First-principles data

r2SCAN+U predicts that HfCrSbO6 (Pnc2, orthorhombic) has a shear elastic modulus of 101 GPa and an elastic modulus of 262 GPa.

r²SCAN predicts that V2SiO5 (P-1, triclinic) has a crystal density of 4.21 g/cm3, an energy relative to the most stable decomposition products of 19 meV/atom and a cohesive energy of 6.30 eV/atom.

Boltzmann equation in r2SCAN gives MgHf(BO3)2 (R-3) (temperature: 300) a r2SCAN BTE lattice thermal conductivity at room temperature, averaged over x, y and z of 9.22 W/m·K, a minimum over directions of the lattice thermal conductivity κl at room temperature from r2SCAN Boltzmann transport of 7.79 W/m·K, a ratio of maximum to minimum directional lattice thermal conductivity at room temperature from the Boltzmann transport equation with the r2SCAN functional of 1.27, an average phonon broadening relative to mode frequency at room temperature from the BTE with the r2SCAN functional of 1.22 % and a fractional contribution of intermode tunnelling to κph at room temperature from the phonon Boltzmann equation in r2SCAN of 2.95 %.

r²SCAN predicts that dimolybdenum nitride (P63/mmc, hexagonal) has a ΔHf of -0.34 eV/atom. When Mo2N (I41/amd) is measured, the formation enthalpy is -69.61 kJ/mol (powder, 298 K, combustion calorimetry).

r²SCAN predicts that Al2Mg4Te7 (P21, monoclinic) has a B0 of 29 GPa.

r²SCAN predicts that Ga2GeO5 (P-1, triclinic) (temperature: 300) has a maximum directional lattice thermal conductivity at room temperature from the Boltzmann transport equation with r2SCAN of 11.48 W/m·K, an isotopically pure average lattice thermal conductivity at room temperature (r2SCAN, BTE) of 9.72 W/m·K, a 4ph scattering rate Γ_4ph normalised by the total rate for heat-carrying modes at room temperature (BTE with r2SCAN force constants) of 3.4 %, a thermal-conductivity-weighted median phonon mean free path at room temperature from r2SCAN BTE calculations of 95.2 nm, a lattice thermal conductivity κa at room temperature from r2SCAN BTE calculations of 8.37 W/m·K and a b-axis lattice thermal conductivity at room temperature from the Boltzmann transport equation with r2SCAN of 10.49 W/m·K.

Boltzmann equation in r2SCAN gives cubic boron monoarsenide (F-43m, cubic) (temperature: 300) a mean phonon thermal conductivity at room temperature calculated with the r2SCAN functional of 1415.0 W/m·K, a minimum over directions of the lattice thermal conductivity κl at room temperature from r2SCAN Boltzmann transport of 1415.01 W/m·K, a ratio of maximum to minimum directional lattice thermal conductivity at room temperature from the Boltzmann transport equation with the r2SCAN functional of 1.00, an average phonon broadening relative to mode frequency at room temperature from the BTE with the r2SCAN functional of 0.03 % and a fractional contribution of intermode tunnelling to κph at room temperature from the phonon Boltzmann equation in r2SCAN of 0.04 %. Experimentally, it has a thermal conductivity of 1160 W/(m K) (295 K, time-domain thermoreflectance).

r²SCAN predicts that ScBiTeO6 (P-31c, trigonal) has a maximum directional lattice thermal conductivity at room temperature from the Boltzmann transport equation with r2SCAN of 3.60 W/m·K.

r²SCAN predicts that the (11-2) surface plane of Pd5BaSb4 (C2/m, monoclinic) has a surface energy σ of 0.53 J/m².

HSE06, on the structure from r2SCAN+U, of the electrons alone, at long wavelengths predicts that Ni2Ge3O8 (C2/m, monoclinic) has a birefringence δ of 0.080 and an index of refraction (n) of 1.942.

r2SCAN+D3 predicts that TaTiSr2O6 (I4/m, tetragonal) has a ΔHf of -3.39 eV/atom.

r²SCAN predicts that Dy6SbO12 (R-3) has a ΔHf of -3.42 eV/atom.

r2SCAN+rVV10 gives P4Se3 (P21/m) a ΔHf of -0.05 eV/atom.

r²SCAN predicts that Sn3LaLiTe5 (R3m, rhombohedral) has a B0 of 30 GPa.

r2SCAN+rVV10 predicts that Th2Sr2As3P (R-3m, rhombohedral) (temperature: 300, grain: 50) has a phonon thermal conductivity along the c axis at room temperature from r2SCAN Boltzmann transport calculations of 5.93 W/m·K and a lattice thermal conductivity relative to bulk for a grain size of 50 nm at room temperature (dispersion-corrected r2SCAN) of 45 %.

r2SCAN+U predicts that MgBeTi2V2O8 (Cmc21) has a B0 of 181 GPa.

r²SCAN gives Sc2Zr2GeO12B2 (C2, monoclinic) a ΔHf of -3.11 eV/atom.

r²SCAN gives Nb10Ta5Ba2O32 (R3, rhombohedral) a shear elastic modulus of 72 GPa and an elastic modulus of 186 GPa.

r2SCAN+U predicts that NbCr2Y4SbO14 (C2, monoclinic) (remark: the magnetic order is undecided) has a magnetic moment of 0.27 Bohr magnetons per atom.

r2SCAN+U predicts that Pt2Pd2Ni4Zn3CdO16 (Pmm2, orthorhombic) has a magnetic moment of 0.00 Bohr magnetons per atom.

SCAN gives W2CrScBa4O12 (R-3m, rhombohedral) a ΔHf of -2.98 eV/atom.

r²SCAN predicts that ZrSc4N4 (I4/m, tetragonal) has a crystal density of 4.67 g/cm3, an energy relative to the most stable decomposition products of 52 meV/atom, a cohesive energy of 6.44 eV/atom and a density of states at the Fermi energy of 0.27 per eV per atom.

HSE06+D3 gives CdAg2GeTe4 (I-4, tetragonal) a calculated band-gap energy of 0.96 eV.

r2SCAN+U gives RhAlCu2O4 (P-3m1, trigonal) an atomic volume of 10.8 A^3/atom.

r2SCAN+rVV10 predicts that the (10-11) surface plane of AsPO4 (R3, rhombohedral) (remark: perhaps lowered by a distortion) has a surface energy σ of 0.69 J/m².

r²SCAN predicts that MgB2C2 (Cmce, orthorhombic) has a magnetic moment of 0.00 Bohr magnetons per atom.

r2SCAN+rVV10 predicts that CuZr2Hf3ScTe2 (Pnma, orthorhombic) has an atomic volume of 21.1 A^3/atom.

HSE predicts that BaS8 (C2/c, monoclinic) has a calculated minimum direct band gap of 2.62 eV and a calculated fundamental gap including spin–orbit effects of 2.55 eV.

r2SCAN+rVV10 predicts that Sn2CaTe3 (P-3m1, trigonal) has a magnetic moment of 0.00 Bohr magnetons per atom.

r²SCAN predicts that the (11-24) surface plane of TaZrB4 (P6/mmm, hexagonal) has an E_vac − EF of 4.00 eV.

r²SCAN gives the (311) surface of Sn3P4 (P-43m) (remark: may be polar) a surface energy σ of 0.62 J/m².

r²SCAN gives ZrDyB4 (P6/mmm, hexagonal) a shear elastic modulus of 203 GPa and an elastic modulus of 458 GPa.